Calculated properties

Cu3Au-type PtCu3 (P = 1.5 GPa) was studied in DFT (PBEsol), where its volume equals 12 Å³/atom.
Within MACE-MPA-0 (machine-learned potential), SnCN2 in R-3m is found to have a volume of 17 Å³/atom.
Within PET-OMAD-S (machine-learned potential), wurtzite zinc sulphide (P = 2.5 GPa) is found to have a volume of 19 Å³/atom. As measured, ZnS (P63mc) at ambient pressure has a volume of 19.81 Å³/atom (diffraction).
zinc-blende aluminum antimonide (P = 2 GPa) was studied in PET-OMat-S+D3(BJ) (machine-learned potential), where its volume equals 28 Å³/atom. In experiments on AlSb (F-43m) at ambient pressure, the volume is 28.86 Å³/atom (diffraction).